| formula | symmetry | theory | result | experiment |
|---|---|---|---|---|
| CsRu(PO<sub>4</sub>)<sub>2</sub> | No. 147 | r2SCAN meta-GGA | Curie Weiss temperature -198 K | - |
| C<sub>7</sub>H<sub>6</sub>N<sub>4</sub>S<sub>3</sub> | No. 4 | r2SCAN+rVV10 | volume 11.2 Å³/atom | volume 11.49 Å³/atom (100 K, diffraction) |
| C9H10BF3N3P | P21 | r2SCAN+rVV10 | energy of formation -0.42 eV/atom | - |
| Hf3TaGa2 | Fmm2 | r2SCAN meta-GGA | elastic constant (C44) 70.3 GPa; elastic constant (C55) 105 GPa; elastic constant (C66) 107 GPa | - |